shandite-type Ni3Tl2S2, Cl at the S position, 12.5% Cl doping by DFT-PBEsol => lattice constant a 5.435 Å, lattice constant c 13.72 Å, mean distance from the doped site to its 3 nearest neighbours 2.223 Å, change in volume per atom 0.723 %
WMoSSe3 (space group Cm), P substituting for S (next to 1 Mo and 2 W), 1 in 4 by PBE+D3(BJ) => lattice constant a 25.53 Å, lattice constant b 3.261 Å, lattice constant c 5.638 Å, mean distance from the doped site to its 3 nearest neighbours 2.418 Å, change in volume per atom -0.758 %
alpha-MoSi2 by DFT-PBEsol => lattice constant a 3.194 Å, lattice constant c 7.830 Å, density 6.325 g/cm³, mean distance to the nearest neighbour 2.590 Å, shortest distance between two atoms 2.584 Å [observed: a = 3.2, c = 7.88 Å (tetragonal), density = 6.1 g/cm³]
In2Al2P3As (space group Pm, No. 6) by DFT-PBEsol => lattice constant a 7.000 Å, lattice constant b 4.044 Å, lattice constant c 7.019 Å
GeSb2Te4 (space group R-3m) by DFT-r2SCAN => lattice constant a 4.295 Å, lattice constant c 39.25 Å [observed: a = 4.252, c = 41.13 Å (21-layer polytype, powder, X-ray diffraction)]
Bi2O2Se (space group I4/mmm, No. 139), Br at the Se position, 1 of 5 replaced by DFT-PBE => lattice constant a 3.979 Å, lattice constant c 12.26 Å, mean distance from the doped site to its 20 nearest neighbours 3.620 Å, change in volume per atom 1.487 %
InGa3N4 (space group P3m1), Mn substituting for Ga (site 2 of 3), 8.33% Mn by DFT-PBEsol => lattice constant a 3.269 Å, lattice constant c 10.69 Å, mean distance from the doped site to its 4 nearest neighbours 1.974 Å, change in volume per atom 0.150 %
zirconium bromide ZrBr3 (space group P63/mcm, No. 193) by PBE+D3(BJ) => lattice constant a 6.727 Å, lattice constant c 6.184 Å [observed: a = 6.75, c = 6.32 Å (β-TiCl3 type, X-ray diffraction)]
Li-Sn compound Li2Sn5 (space group P4/mbm, No. 127) by DFT-r2SCAN => lattice constant a 10.23 Å, lattice constant c 3.130 Å [observed: a = 10.274, c = 3.125 Å (diffraction)]
NbWS2Se2 (space group Pm, No. 6) by PBE+D3(BJ) => lattice constant a 5.679 Å, lattice constant b 3.282 Å, lattice constant c 12.42 Å, β of the conventional cell 90.00 °
MnSiN2 (space group Pna21) by DFT-PBE => lattice constant a 5.230 Å, lattice constant b 6.426 Å, lattice constant c 5.112 Å [observed: a = 5.266, b = 6.519, c = 5.073 Å (orthorhombic wurtzite-derived (beta-NaFeO2 type), 295 K, Pna21 setting, synchrotron powder XRD, on the paper's own axes)]
La3Al11 (space group C2/m) by DFT-r2SCAN => lattice constant a 13.83 Å, lattice constant b 10.10 Å, lattice constant c 4.427 Å